Simulation summary

Compound  Space group  System  Theory  Result  experimental value
calcite-type nickel carbonate  -  -  SevenNet-l3i5 (machine-learned potential)  cell volume per atom 9 Å³/atom  volume 8.98 Å³/atom (diffraction)
Sr3HfZr2O9  P4/mmm  lattice fixed to that of Sr3HfTi2O9  r²SCAN  mean nearest-neighbor separation 2.152 Å; Zr-site bond length averaged over the 6 nearest neighbours 1.995 Å  -
HfSi2O6  C222  -  HSE06@PBE  theoretical smallest valence-to-conduction band gap at the same k-point 7.021 eV  -
ordered CdS0.8Se0.2  Imm2  -2.4% uniaxial deformation along [001]  PBEsol  theoretical Eg 0.8 eV  -